DFT results

Calculations on YScAlN3 (P3m1) (+2.4% uniaxial strain along [1-100]) with HSE06 yield a computed E_gap of 1.37 eV.
With BEEF-vdW, we obtain for NbCo4Al5 (P4/mmm) an atomic volume of 12.7 Å³/atom.
Calculations on Ni3C (R-3c) (+2% biaxial strain in the (10-10) plane) with HSE06 yield a density of states N(E) averaged over approximately E_F ± 0.2 eV of 0.373 states/eV per atom, a strain energy of 5.776 meV per atom and a mean in-plane normal stress in the tension-positive convention of 4.971 GPa.
Calculations on Nb3VNi8 (Immm) with r2SCAN yield an E_form of -0.21 eV/atom.
Calculations on SnMoS4 (R3m) with r2SCAN+rVV10 (remark: doubtful: it includes the strain energy of another functional's geometry) yield an E_form of -0.56 eV/atom.
Calculations on K2ZrTeO6 (Fm-3m) with SevenNet-0 (machine-learned potential) yield a lowest zone-centre optic mode frequency (negative when imaginary) of 132.8 cm⁻¹.
With PET-MAD-S 1.6+D3(BJ) (machine-learned potential), we obtain for Au3NbTe4 (P-43m) (-2% isotropic strain within the (110) plane) an atomic volume of 28.8 Å³/atom.
Calculations on Rb3SO4F (P-43m) with DSH yield a computed E_gap of 9.52 eV.
Calculations on CaB2C2 (Pnnm) with HLE17 yield a computed lowest direct bandgap of 0.994 eV.
Calculations on ordered HgGaS1.5Se0.5 (Cm) (in the unit cell of In2Ga2S3Se) with vdW-DF-C09 yield a density of states N(E) averaged over approximately E_F ± 0.2 eV of 0.434 states/eV per atom.
With HSE06, we obtain for ordered Zr2NTe0.5Se0.5 (P-6m2) an atomic volume of 16.6 Å³/atom.
Calculations on Hf2SnS2Se4 (P3m1) (+1% uniaxial strain along [11-20]) with r2SCAN+D3(BJ) (remark: without LO-TO splitting) yield a maximum zone-center phonon frequency (no LO-TO splitting) of 329 cm⁻¹.
With r2SCAN, we obtain for SnGe7 (R3) (remark: without LO-TO splitting) a maximum zone-center phonon frequency (no LO-TO splitting) of 256 cm⁻¹. When Ge0.875Sn0.125 (alloy, diamond cubic, biaxially strained, Fd-3m) is measured, the highest zone-centre phonon is 291.1 cm⁻¹ (film, 300 K, Raman spectroscopy).
Calculations on BaCaOTe (P63mc) with HSE06 yield a computed lowest direct bandgap of 3.090 eV, a harmonic mean of the directional hole effective masses of 0.821 m_e, a shear modulus (VRH average) of 15.63 GPa, a polycrystalline Young's modulus (Hill) of 41.29 GPa, an elastic constant C11 of 52.76 GPa and an elastic constant C12 of 29.89 GPa.
Calculations on Pd2Si3 (P63/mmc) (uniaxially strained by +2.4% along [0001], zero transverse strain) with PBEsol yield a density of states N(E) averaged over approximately E_F ± 0.2 eV of 0.297 states/eV per atom, a strain energy of 7.345 meV per atom and a tension-positive uniaxial stress of 6.011 GPa.
Calculations on ordered GaP0.25As0.5Sb0.25 (Pmm2) with GFN1-xTB (tight binding) yield a lowest zone-centre optic mode frequency (negative when imaginary) of 38.24 cm⁻¹.
Calculations on HfRhNiZn (I-4m2) with HSE06 yield an elastic constant C13 of 155.0 GPa, an elastic constant C33 of 238.0 GPa, an elastic constant C44 of 91.18 GPa, a VRH Poisson's ratio of 0.334, a longitudinal wave speed c_L in a polycrystal of 4.775 km/s and a speed of sound (shear waves, polycrystal) of 2.385 km/s.
Calculations on SrO2 (Cmcm) with HSE06 yield a computed E_gap of 4.46 eV.
With PBEsol, we obtain for CsGaC2S6 (R-3) an elastic constant C13 of 14.55 GPa, an elastic constant C33 of 39.05 GPa, an elastic constant C44 of 5.33 GPa, a VRH Poisson's ratio of 0.307, a longitudinal wave speed c_L in a polycrystal of 3.821 km/s and a speed of sound (shear waves, polycrystal) of 2.015 km/s.
With PBEsol, we obtain for Pt5Ni (Amm2) a net magnetic moment μ of 0.32 μ_B/atom.
Calculations on LaAlPAs (Cc) (on the lattice of InAlPAs) with HSE06 yield a mean NN distance of 2.465 Å and a mean distance d_avg of the 4 nearest atoms from the La site of 2.933 Å.
Calculations on Ga3AlSb2PN (Pm) with MACE-MPA-0 (machine-learned potential) (remark: doubtful: it relaxed to a cell whose proportions differ from the given one's by over 8%) yield a shear modulus (VRH average) of 23.70 GPa, a polycrystalline Young's modulus (Hill) of 62.80 GPa, a highest zone-center phonon frequency of the computed cell of 428.2 cm⁻¹, a ΔH_mix relative to Ga3AlSb3N (Pmm2) and Ga3AlP3N (Pmm2) of 20.08 meV per atom, a VRH Poisson's ratio of 0.325 and a longitudinal wave speed c_L in a polycrystal of 4.214 km/s.
Calculations on InFeNAs (R3m) with LDA (remark: doubtful) yield an atomic volume of 15.3 Å³/atom.
Calculations on Ge2SiN4 (Fd-3m) with PET-OMat-S (machine-learned potential) yield an atomic volume of 9.6 Å³/atom.